Experimentally, UO3 (Pm-3m) has a volume of 17.82 Å³/atom (diffraction). We ran r²SCAN+rVV10 on orthorhombic uranyl oxide (UO3) (Cmcm) and found that its average volume per atom is 14.3 Å³/atom.
When tetragonal Ir2HoSi (I4_1/amd) is calculated with DFT (PBE), the average volume per atom is 17.9 Å³/atom.
Experiment gives GaPO4 (P3121) a volume of 12.60 Å³/atom (173 K, diffraction). When GaPO4 (C2/m) is calculated with DFT (PBE), the average volume per atom is 10.5 Å³/atom.
When CaLu4ON4 (I4/mmm) is calculated with DFT (r2SCAN), the average volume per atom is 13.4 Å³/atom.
When monoclinic InCo2LuO6 (P2_1/m) (without spin polarization) is calculated with DFT (r2SCAN), the average volume per atom is 9.8 Å³/atom.
When monoclinic HP2OF5 (P2_1/m) is calculated with r²SCAN+D4, the average volume per atom is 14.8 Å³/atom.
When rhombohedral AlYTe3 (R3m) is calculated with rev-vdW-DF2, the average volume per atom is 33.0 Å³/atom.
When monoclinic ThTlF5 (C2/m) is calculated with DFT (r2SCAN), the average volume per atom is 17.2 Å³/atom.
When orthorhombic Al3RhSc2 (Cmcm) is calculated with DFT (r2SCAN), the average volume per atom is 17.1 Å³/atom.
We ran DFT (r2SCAN) on monoclinic HfZnN2 (P2/m) and found that its average volume per atom is 12.1 Å³/atom.
We ran DFT (LDA) on LiNi3Si (R3m) and found that its average volume per atom is 10.0 Å³/atom.
When hexagonal BiEu2As (P6_3/mmc) is calculated with DFT (r2SCAN), the average volume per atom is 32.0 Å³/atom.
We ran DFT (r2SCAN) on rhombohedral V3AsCl3 (R-3m) and found that its average volume per atom is 19.7 Å³/atom.
When Mg3Pt5O12 (Pmmm) (no spin) is calculated with DFT (r2SCAN), the average volume per atom is 11.2 Å³/atom.
When rhombohedral Al3ZnHf2 (R-3m) is calculated with DFT (r2SCAN), the average volume per atom is 16.8 Å³/atom.
When KCuFe2Se4 (P2) is calculated with DFT (r2SCAN), the average volume per atom is 26.8 Å³/atom.
When monoclinic MnAs2 (P2_1/c) is calculated with DFT (r2SCAN), the average volume per atom is 18.7 Å³/atom.
When monoclinic FeAlO5P (C2/m) is calculated with DFT (r2SCAN), the average volume per atom is 11.6 Å³/atom.
When orthorhombic PtTl2Se2 (Cmmm) is calculated with r²SCAN+rVV10, the average volume per atom is 26.0 Å³/atom.
We ran DFT (r2SCAN) on ThIr2In (P63/mmc) and found that its average volume per atom is 20.6 Å³/atom.
When HfZrPd2 (Amm2) is calculated with DFT (r2SCAN), the average volume per atom is 18.7 Å³/atom.
When monoclinic YKGeS4 (P2_1) is calculated with DFT (r2SCAN), the average volume per atom is 25.6 Å³/atom.
When TaI4 (C2/m) is calculated with r²SCAN+rVV10, the average volume per atom is 36.1 Å³/atom.
We ran r²SCAN+rVV10 on triclinic SiS2OF6 (P1) and found that its average volume per atom is 16.4 Å³/atom.
We ran DFT (r2SCAN) on monoclinic Al3PtNi (P2_1/m) and found that its average volume per atom is 14.8 Å³/atom.
We ran DFT (PBE) on cubic InY3B (Pm-3m) and found that its average volume per atom is 25.7 Å³/atom.
As measured, CeB2C (R-3m) has a volume of 11.85 Å³/atom (diffraction). We ran DFT (r2SCAN) on orthorhombic CeB2C (Pmma) and found that its average volume per atom is 11.8 Å³/atom.
We ran hybrid DFT (HSE06) on monoclinic Cd2Lu15Na15O32 (C2) and found that its average volume per atom is 12.9 Å³/atom.
As measured, FeO(OH) (Pnma) has a volume of 8.63 Å³/atom (273 K, diffraction). When goethite (iron(III) oxide-hydroxide) is calculated with DFT (PBE), the average volume per atom is 8.8 Å³/atom.
As measured, LaSCl (Pbcm) has a volume of 28.01 Å³/atom (diffraction). When monoclinic lanthanum sulfochloride (LaSCl) (P2_1/c) is calculated with DFT (r2SCAN), the average volume per atom is 29.0 Å³/atom.
We ran r²SCAN+D4 on rhombohedral phosphorus trihydride (PH3) (R3m) and found that its average volume per atom is 15.9 Å³/atom.
When rhombohedral Ta2NaKO6 (R-3) is calculated with DFT (r2SCAN), the average volume per atom is 14.0 Å³/atom.